First-principles data

formula	symmetry	case	theory	remark	calculated band gap [eV]	expt.
ZnAlSbTe	No. 160	-	WC	-	1.0	-
VIrRh<sub>4</sub>	No. 65	-	HSE06	-	0.0	-
Co<sub>3</sub>PtNi<sub>2</sub>	-	(001)-cut slab, about 10 Å thick, with Ru for the outermost Co	r²SCAN	-	0.0	-
Ga<sub>5</sub>N<sub>2</sub>PAs<sub>2</sub>	No. 160	-	r²SCAN	-	0.0	-
CsScMnBr<sub>6</sub>(11-20) slab	No. 149	6.8 Å film	HISS	-	5.1	-
NiAl<sub>4</sub>(110) slab	No. 139	7.8 Å film	HISS	-	0.0	-
LaYAg<sub>2</sub>(110) slab	No. 123	10.3 Å film	r²SCAN	-	0.0	-
Au6Ag2Ge	Cmmm	-	HSE06	-	0.0	-
Ti<sub>5</sub>In(100) slab	No. 65	8.2 Å film	r²SCAN	-	0.0	-
Hf5In3	P4/mmm	-	r²SCAN	-	0.0	-
YSc<sub>2</sub>Hf<sub>3</sub>N<sub>6</sub>(010) slab	No. 12	14.4 Å film	r²SCAN+D3(BJ)+SOC	-	0.0	-
Y<sub>3</sub>AgZn<sub>2</sub>(110) slab	No. 123	5.0 Å film	r²SCAN	-	0.0	-
SrAg<sub>3</sub>Ga<sub>2</sub>	No. 12	-	HSEsol	-	0.0	-
orthorhombic TiZnCu2S4	Pmn2_1	-	M05-2X	-	4.9	-
RuIr<sub>5</sub>(110) slab	No. 123	3.8 Å film	HSE06	-	0.0	-
TiGe	-	(001) film, about 9 Å thick, with Zr for the outermost Ti	r²SCAN	-	0.0	-
BaAgCuSb<sub>2</sub>	-	(100)-cut slab, about 7 Å thick (on the ordered crystal's own axes), with Au for the outermost Cu	r²SCAN	-	0.0	-
AuInTe<sub>2</sub>(001) slab	No. 121	20.7 Å film	HSE06	-	2.0	-
SrFe<sub>2</sub>NAs(100) slab	No. 63	7.7 Å film	HSE12s	-	0.0	-
Cu<sub>2</sub>Co<sub>2</sub>TiSnSe<sub>8</sub>	No. 12	-	HSE06	doubtful	0.3	-
PbMnBr4	P2/m	-	r²SCAN+D3(BJ)	-	3.1	-
Pt<sub>4</sub>Pd<sub>3</sub>	No. 71	-	r²SCAN	-	0.0	-
KRuO<sub>3</sub>(010) slab	No. 14	8.2 Å film	HSE06	-	2.3	-
Sc<sub>3</sub>GeN	No. 127	-	r²SCAN+SOC	-	0.0	-
zirconium tungstate	No. 164	-	mBEEF	-	3.8	ZrW2O8 (P213): band gap 4.0 eV
CoAuCu<sub>4</sub>Sn<sub>6</sub>	No. 164	-	HSE06	-	0.0	-
CaNbO<sub>3</sub>(11-20) slab	No. 161	5.6 Å film	r²SCAN+D3(BJ)-ATM	-	0.0	-
NaAg<sub>2</sub>AsO<sub>4</sub>	No. 121	-	HISS	-	3.1	-
MnIr<sub>3</sub>(111) slab	No. 221	6.5 Å film	PBEsol+DMFT	-	0.0	-
Sr<sub>3</sub>SeS<sub>2</sub>	No. 164	-	HSE06	-	3.2	-
Pd<sub>2</sub>SeS<sub>3</sub>	No. 7	nanosheet, 2 layers	HISS	-	1.8	-
Sr<sub>2</sub>Pd<sub>4</sub>P<sub>3</sub>(100) slab	No. 119	8.4 Å film	HISS	-	0.0	-